DFT results

We ran r2SCAN+rVV10 on CsPb2ClF4 (R-3m) and found that its density is 6.02 g cm⁻³, its energy above the convex hull of competing phases is 85 meV atom⁻¹ and its atomization energy per atom is 3.92 eV/atom. When ThMn2Al3 (P6/mmm) is calculated with r2SCAN, the largest local moment is 3.42 μB, the magnetisation μ0M is 0.72 T, the absolute spin polarisation at the Fermi level is 47 % and the magnetic energy difference ΔE = E_other − EFM (lowest-energy other order) is 68 meV per magnetic atom. We ran r2SCAN on Ca3In2N4 (C2/c) and found that its optical dielectric constant is 6.47, its lowest optical phonon frequency at Γ is 56 cm^-1, its highest optical phonon frequency for q → 0 including the nonanalytic term is 652 cm^-1 and its average polar-mode frequency ⟨ω⟩ is 129 cm^-1. We ran AMSET without the carriers' screening of phonons (r2SCAN's bands fitted to HSE06's, with spin-orbit coupling) on Ge2BiP3 (Pnma) (temperature: 300, bands: hse06, carriers: holes, doping: 19) and found that its polar optical phonon (POP) fraction of intrinsic hole scattering at 300 K is 84 %, its polar optical phonon scattering rate of holes in the pure crystal at 300 K is 16.9 per ps and its AMSET-predicted Seebeck coefficient α at nh = 10¹⁹ cm⁻³ and T = 300 K is 336 μV K⁻¹. When BaSrAl4 (F-43m) (wavelength: 633, thickness: 10) is calculated with PBE, for the best-conducting or the mean polarisation, the lowest plasmon excitation energy (polarization-averaged or polarized along the best-conducting direction) is 11.15 eV. When Os2TaGa (Fm-3m) is calculated with r2SCAN, the heat of formation is -0.39 eV/atom. When NbC (Fm-3m) is measured, the formation enthalpy is -33.2 kcal/mol, or -0.72 eV/atom (298 K). We ran r2SCAN+rVV10 on rock salt NbC (Fm-3m) and found that its heat of formation is -0.67 eV/atom. We ran r2SCAN+D4 on CuNbCl3F3 (R3) and found that its heat of formation is -2.07 eV/atom. When Mg3Pd2AuH3 (Pmmm) is calculated with r2SCAN, at 300 K with vibrations, the vibrationally corrected r²SCAN volume at 300 K is 12.57 Å³/atom. When BaPd (Cmcm) is calculated with PBEsol with the coupling to phonons, the electronic heat capacity coefficient γel is 0.92 mJ/(mol K²). We ran HSE06 on BaSrZnN2 (P4/mmm) and found that its calculated bandgap is 1.32 eV. When CoAs2O6 (P-31m) is calculated with r2SCAN+U, the heat of formation is -1.44 eV/atom. When Rb2SnTe5 (I4/mcm) is calculated with PBE, the magnetic moment is 0.00 μB per atom. We ran HSE06 on Pb2PoSe (P4/mmm) and found that its calculated smallest direct band-gap energy Eg,dir is 0.38 eV. We ran the Hubbard-I limit (on PBEsol, with multiplets scaled to measurement) on YbTiN2 (R-3m) and found that its f-ion valence in the Hubbard-I approximation is 3 and its energy cost of promoting an electron from the occupied bands into the f states within Hubbard-I is 1.3 eV. When Hg6Sb2OF12 (P1) is calculated with r2SCAN with independent particles and HSE06's gap, at long wavelengths, the static birefringence Δn (IPA) is 0.248 and the independent-particle refractive index in the long-wavelength limit is 1.87. We ran the learned potential PET-MAD, at its own relaxed structure and not DFT's on Sc3CuN (Pm-3m) and found that its volume per atom (ML potential) is 16.46 Å³/atom, its MLIP formation energy is -0.962 eV/atom and its energy above competing phases from a machine-learned potential is 44 meV atom⁻¹. When NaThRuH6 (F-43m) is calculated with PBEsol, the magnetic moment is 0.00 μB per atom. When BaMgSbH (P4/nmm) is calculated with HSE06, the calculated bandgap is 1.45 eV. When SiB3N3H4 (P21/c) is calculated with r2SCAN+rVV10, the density is 1.52 g cm⁻³, the energy above the convex hull of competing phases is 8 meV atom⁻¹ and the atomization energy per atom is 5.08 eV/atom. As measured, CuGaS2 (I-42d) has an electronic permittivity of 6.15 (chalcopyrite). We ran r2SCAN on chalcopyrite CuGaS2 and found that its high-frequency dielectric constant ε∞ (r2SCAN) is 7.41. We ran r2SCAN, of the electrons alone, at long wavelengths on Sr3Ru(CN)4 (Cm) and found that its birefringence δ is 0.498 and its n is 2.315. In experiments on FeF2 (TiO2 type, P42/mnm), the formation enthalpy is -2.44 eV/atom. We ran r2SCAN+U on FeF2 (Pbca) and found that its heat of formation is -2.51 eV/atom. We ran G0W0@r2SCAN on Li3VS4 (I-42m) and found that its smallest vertical quasi-particle gap at the G₀W₀ level with an r²SCAN reference is 3.32 eV and its difference between the direct and fundamental band gaps (G0W0 from r2SCAN) is 0.15 eV. When La3Ac3B2N7 (Cm) is calculated with r2SCAN+rVV10, the √⟨v_F²⟩ is 4.93 10⁵ m/s, the smallest principal value of the plasma frequency tensor is 1.08 eV, the resistivity–mean free path product is 82.9 10⁻¹⁶ Ω m², the best-axis ρλ product is 44.6 10⁻¹⁶ Ω m², the ρλ along the worst axis is 198.7 10⁻¹⁶ Ω m² and the maximum plasma frequency is 2.37 eV. When Lu2TeS2 (R-3m) is calculated with r2SCAN, the heat of formation is -1.97 eV/atom. When Sr2IrH5 (I4mm) (temperature: 600, doping: 20) is calculated with a constant relaxation time in r2SCAN with spin-orbit coupling, the thermopower at 600 K for electron doping of 10²⁰ cm⁻³ within the constant scattering time approximation is -272 μV K⁻¹ and the S (p-type, 10²⁰ cm⁻³, 600 K, constant τ) is 285 μV K⁻¹. When SrPd9Sb2P3 (P-62m) is calculated with r2SCAN, the density is 8.55 g cm⁻³, the energy above the convex hull of competing phases is 261 meV atom⁻¹, the atomization energy per atom is 3.96 eV/atom and the D(EF) is 0.39 per eV per atom. When Cs2NaAlCl6 (Fm-3m) is calculated with r2SCAN+rVV10, the density is 3.32 g cm⁻³, the energy above the convex hull of competing phases is -10 meV atom⁻¹ and the atomization energy per atom is 3.63 eV/atom. When Cs3(PF6)2Br (R-3c) is calculated with DD-r2SCANH with spin-orbit coupling, the DD-r²SCANH Eg(min. direct) − Eg(fundamental) is 0.00 eV. We ran r2SCAN on Na3La3Sn2Se8 (R3m) and found that its effective electron mass mn* in the direction of lowest mass is 0.32 m₀, its largest principal value of the conduction-band effective mass tensor is 0.40 m₀, its conduction-band density of states effective mass is 0.34 m₀, its vertical energy gap from the conduction band edge to the next band up is 0.17 eV, its closest approach in energy of the next band to the lowest conduction band in the vicinity of the CBM is 0.13 eV and its energy separation between the CBM and the opposite-spin conduction band edge is 0.00 eV. We ran r2SCAN+rVV10 on K4HCl2 (R-3m) and found that its magnetic moment is 0.00 μB per atom.